Mg5SiSb2 (R-3m) by HSE → calculated band-gap energy 0.71 eV
CdI2-type ZrTe2 by r2SCAN+D4 → calculated band-gap energy 0.00 eV
sulvanite-type NbCu3S4 (P-43m), temperature: 300, bands: hse06, carriers: electrons, doping: 19 by derived from HSE06 and from r2SCAN's bands fitted to HSE06's (with spin-orbit coupling) → calculated E_g (with SOC) 2.65 eV
Hg3Te2I2 (C2) by r2SCAN+rVV10 → calculated E_g (direct) 1.81 eV [observed: Hg3Te2I2 (monoclinic, C2/c): band gap = 2.1 eV]
elpasolite AgCs2SbCl6 by r2SCAN+rVV10 → atomic volume 29.9 Å³/atom [observed: volume = 30.32 Å³/atom (213 K, diffraction)]
Ba5Ca3Nb9O27 (Cmm2) by r2SCAN, from the optical spectrum → free-carrier plasma frequency ω_p 3.50 eV
La2MgZrO6 (P21/c) by PBE0 → electronic band gap at the PBE0 level 5.84 eV
WO2Cl2 (Pmc21) by r2SCAN+rVV10 → calculated band-gap energy 2.47 eV [observed: WO2Cl2 (Cc): band gap = 2.8 eV (UV-vis diffuse reflectance)]